Simulation summary

formula  symmetry  case  functional  result  observed
tetragonal MgRhCd  I4mm  -  phonons alone in PBEsol, at 300 K  mean free path of electrons at 300 K 17.0 nm  -
orthorhombic ScSF  Pmmn  -  r²SCAN+D4  magnetic moment 0.0 μB per atom  -
rhombohedral Ca2SeS  R-3m  -  a calculation of effective masses (r²SCAN on HSE06's structure, without spin-orbit coupling)  distance from the holes' edge to the other spin's 0.00 eV  -
tetragonal TaWTe  P4/nmm  -  r²SCAN+rVV10  highest plasma frequency of any direction 4.56 eV; mean plasma frequency within the layers 4.56 eV  -
orthorhombic Ba(ClO4)2  Fddd  -  r²SCAN, of the electrons alone, at long wavelengths  refractive index 1.531; birefringence 0.016  -
triclinic Li3NbO4  P-1  gap: G0W0  the Bethe-Salpeter equation (on r²SCAN's bands)  binding energy of the lowest singlet exciton by the Bethe-Salpeter equation 2.037 eV; height of the first bright exciton above the lowest singlet 393 meV; separation of the lowest singlet from the first that isn't dark 0.000 meV; total oscillator strength of the first bright exciton 0.33 per nm³; best-polarised oscillator strength of the first bright exciton 1.0 per nm³; height of the lowest singlet exciton above the lowest triplet 357.4 meV  -
RaPbSn  P-3m1  -  r²SCAN+rVV10  magnetic moment 0.0 μB per atom  -
cubic AgAl  P2_13  compare: mixture  DFT (LDA)  volume in LDA 15.85 Å³ per atom; formation energy in LDA -0.075 eV per atom  AgAl (R-3m): volume 17.18 Å³/atom (diffraction)